compound, symmetry, system, functional, remark, result, observed
NbFeAl, No. 63, -, DFT (r2SCAN), -, atomic volume 14.5 Å³/atom, -
Hf6N5, C2/m, interstitial Al, DFT (r2SCAN), -, Al binding energy (one added atom) -4.97 eV; intercalation voltage for one added Al atom -1.66 V; volume occupied by a single inserted Al atom 16.6 Å^3; change in total magnetization of the cell upon insertion of one Al atom 0.00 μ_B, -
LiTmMo2O8, No. 13, no spin, DFT (r2SCAN), -, elastic shear modulus 32.7 GPa; Young's modulus (Y) 87.8 GPa, -
Ti5P3, No. 193, -, DFT (PBEsol), -, total magnetic moment per atom 0.00 μB per atom, -
dysprosium orthoaluminate perovskite, -, -, r2SCAN+rVV10, 4f levels left out, calculated energy band gap 6.39 eV, -
BaMg5Ag2, No. 71, -, DFT (r2SCAN), -, formation enthalpy -0.15 eV atom⁻¹, -
LiPa3O8, C2, -, DFT (r2SCAN), -, mass per unit volume 8.88 g cm⁻³; decomposition energy (negative if stable) 5 meV per atom; cohesive energy 7.31 eV atom⁻¹, -
V2GeC MAX phase, -, -, DFT (r2SCAN), -, mass per unit volume 6.60 g cm⁻³; decomposition energy (negative if stable) -20 meV per atom; cohesive energy 5.75 eV atom⁻¹; total DOS at the Fermi energy 0.62 per eV per atom, density = 6.5 g/cm³
Pd12Cu6Ga, R-3, (21-31) surface, DFT (r2SCAN), -, surface energy 1.62 J/m^2, -
V2O5 (vanadia), No. 59, -, hybrid DFT (HSE06), -, calculated smallest valence-to-conduction band separation at the same k-point 4.07 eV; mass per unit volume 3.12 g cm⁻³; decomposition energy (negative if stable) -34 meV per atom, "smallest direct gap = 2.3 eV (powder, diffuse reflectance), density = 3.36 g/cm³ (shcherbinaite, synthetic)"
BiSb3Se6, No. 11, -, r2SCAN+rVV10, -, formation enthalpy -0.30 eV atom⁻¹, -
Pb3SnTe4, No. 123, -, DFT (r2SCAN), -, formation enthalpy -0.44 eV atom⁻¹, -
BaRh5P2, Immm, (103) surface, the study of adsorption in HSE06+D4 (starting from r2SCAN's structures), -, E_ads(H) from HSE06+D4 -0.90 eV; energy of adsorption of CO from the D4-corrected HSE06 hybrid functional -2.40 eV; E_ads(H) − E_ads(CO) (HSE06+D4) 1.50 eV, -
FeIn(BO3)2(01-12) surface, No. 148, -, r2SCAN+U, -, surface energy 1.06 J/m^2, -
Nb3GeC, No. 63, -, DFT (r2SCAN), -, total magnetic moment per atom 0.00 μB per atom, -
BaHf7AsO16(11-1) surface, No. 1, -, DFT (r2SCAN), -, surface energy 0.92 J/m^2, -